Calculated properties

crystal & symmetry & system & expt. & functional & result \\
\hline
cubic antiperovskite Mg$_{3}$NSb & - & at 4 GPa & - & r²SCAN & lattice parameter a 4.279 Å; crystal density 4.422 g/cc; average nearest-neighbor distance 2.317 Å; min. Sb–1NN distance 3.026 Å; longest center-to-vertex distance in the Sb coordination polyhedron 3.026 Å; ΔV/V$_{0}$ -4.107 % \\
CaCo$_{2}$Si$_{2}$ & I4/mmm, No. 139 & - & a = 3.92, c = 9.92 Å & r²SCAN & lattice parameter a 3.866 Å; lattice parameter c 9.881 Å; crystal density 4.816 g/cc; average nearest-neighbor distance 2.406 Å; min. Co–1NN distance 2.249 Å; longest center-to-vertex distance in the Co coordination polyhedron 2.249 Å \\
ScCuTe2 & P-421m & - & - & r²SCAN & lattice parameter a 6.635 Å; lattice parameter c 4.574 Å; crystal density 5.997 g/cc; average nearest-neighbor distance 2.732 Å \\
NiC$_{2}$N$_{2}$SeS & Cm, No. 8 & uniaxial strain ∥ [010]: -1.5% & - & r2SCAN+rVV10 & lattice parameter a 10.53 Å; unit-cell edge length b 3.634 Å; lattice parameter c 6.133 Å; crystal density 3.220 g/cc; average nearest-neighbor distance 1.433 Å; min. N–1NN distance 1.162 Å \\